* HfAuCu4 (F-43m), +1% biaxial strain parallel to (001): optB88-vdW mean density of states in a window of roughly ±0.2 eV centred on EF 0.506 states/eV per atom
* KTaN2 (I-42d): DFT (r2SCAN) calculated smallest valence-to-conduction band gap at the same k-point 3.061 eV; vs experiment: KTaN2 (Pbca): band gap = 2.5 eV (powder, diffuse reflectance)